Calculations on a neutral Nb vacancy in Li2TaNbO6 (R3) (40-atom cell) with DFT (PBEsol) yield an average outward displacement of the defect's nearest neighbors of 0.276 Å and a maximum displacement of a host atom from its unrelaxed position of 0.667 Å.
Calculations on the tetragonal WO₃(100) surface (P4/ncc) (13.2 Å thick layer) with DFT (PBE) (remark: doubtful: it includes the strain energy of another functional's geometry) yield a surface energy of 0.84 J/m².
Calculations on an isolated sheet of SnPtSSe₃ (C2/m) (1 monolayer) with DFT (PBE) yield a calculated minimum direct energy gap of 1.212 eV.
With r2SCAN+D4, we obtain for ordered BiSb₃Se₂.₅S₀.₅Te₃ (Pm) (remark: doubtful: it includes the strain energy of another functional's geometry) an enthalpy of formation of -0.23 eV atom⁻¹.
Calculations on Sb_Si (site 4 of 4) in IrPt₃Si₄ (Pm) (site fraction 1/16) with DFT (PBE) yield a substitution energy E_sub of 1.77 eV.
In experiments on Sn (I41/amd), the mean surface energy is 0.68 J/m² (solid at melting point). Calculations on the Sn(100) surface (Imma) (11.5 Å thick layer) with DFT (PBEsol) (remark: doubtful: it includes the strain energy of another functional's geometry) yield a surface energy of 0.46 J/m².
Calculations on the hexagonal FeSe(112̄0) surface (5.7 Å thick layer) with DFT-LDA yield a calculated E_g of 0.00 eV.
With revPBE+U, we obtain for ordered Mg₀.₈Zn₀.₂O (C2/m) (remark: doubtful) a harmonic mean of the directional hole effective masses of 1.415 mₑ.
Calculations on Nb₂WVO₈ (P2/m) with RPBE yield a DOS within ~0.4 eV of E_F of 0.471 states/eV per atom, a spin polarisation near the Fermi level of 28.33 % and a highest spin magnetic moment among all atomic sites of 1.403 μB.
With revPBE, we obtain for V_Ti[0] (next to 6 C) in Ti₄C₃N (R3̄m) (32-atom host supercell) a DOS within ~0.4 eV of E_F of 0.272 states/eV per atom.
Calculations on the ZrO₂(100) surface (C2/m) (6.3 Å thick layer) with DFT (r2SCAN) yield a mean nearest-neighbor separation of 2.005 Å, a height difference between the highest and lowest nuclei in the film of 4.362 Å and a smallest interatomic separation of 1.955 Å.
With DFT (PBEsol), we obtain for ordered Ta₀.₇₅Nb₀.₂₅C (Pmmm) a unit-cell parameter a of 3.143 Å, a b of 4.446 Å and a c of 6.286 Å.
Measurements on the (110) surface of InP (F-43m) find an electron affinity of 4.38 eV (single crystal, (110) face, photoelectric threshold minus gap). With RPBE+D3(BJ), we obtain for the zincblende InP(110) surface (F4̄3m) (12.6 Å thick layer) an EA of 4.16 eV.
Measurements on GaPO4 (C2221) find a = 6.988, b = 6.962, c = 6.877 Å (powder, diffraction, on the paper's own axes) and a density of 3.26 g/cm³ (orthorhombic (pseudotetragonal), metastable modification, X-ray density). Calculations on GaPO₄ (C222₁) with DFT (PBEsol) yield a unit-cell parameter a of 7.004 Å, a b of 7.030 Å, a c of 6.954 Å, a ρ of 3.195 g/cm3, a mean nearest-neighbor separation of 1.589 Å and a smallest interatomic separation of 1.542 Å.
With DFT (PBEsol), we obtain for B_C (site 3 of 5) in Si₆C₅Ge (P1) (site fraction 1/10) (remark: doubtful: it includes the strain energy of another functional's geometry) a substitution energy E_sub of 0.08 eV.
Calculations on RuBr₃ (P6₃/mcm) with SCAN (remark: doubtful) yield a DOS within ~0.4 eV of E_F of 0.563 states/eV per atom.
With DFT (PBEsol), we obtain for the (11-20) surface of InBPSb (P3m1) (3.9 Å film) a surface energy of 0.51 J/m².
With DFT-LDA, we obtain for Na_Sr in SrAg₂AlSb (I4mm) (site fraction 1/5) a unit-cell parameter a of 4.441 Å, a c of 11.23 Å, an avg. dopant–NN distance (16 neighbors) of 3.499 Å and a relative change in volume per atom of -0.628 %.
With PW91, we obtain for the C₂Si(112̄0) surface (P3m1) (5.9 Å thick layer) an EA of 4.74 eV.
With AM05, we obtain for Cs4IBr3 (Im-3m) a bulk modulus of 13 GPa.
With DFT (r2SCAN), we obtain for the GaAlNP(112̄0) surface (R3m) (5.2 Å thick layer) a DOS within ~0.2 eV of E_F of 0.237 states/eV per atom.
With DFT (PBEsol), we obtain for the (110) surface of RuPdZnPb (P4mm) (11.4 Å film) a mean nearest-neighbor separation of 2.640 Å, a height difference between the highest and lowest nuclei in the film of 9.863 Å and a smallest interatomic separation of 2.576 Å.
Calculations on V_Sc[0] in ordered YSc₀.₅Al₀.₅N₂ (R3m) (32-atom host supercell) with DFT (r2SCAN) yield an average outward displacement of the defect's nearest neighbors of 0.122 Å and a maximum displacement of a host atom from its unrelaxed position of 0.145 Å.
With DFT (PBEsol), we obtain for Cu substituting for Ca (6-fold site) in Ca2AsCl (P3m1) (under +1.5% of biaxial strain in the (0001) plane (on the ordered crystal's own axes), 1 in 18) (remark: doubtful) a total spin magnetic moment of the cell of 1 μB.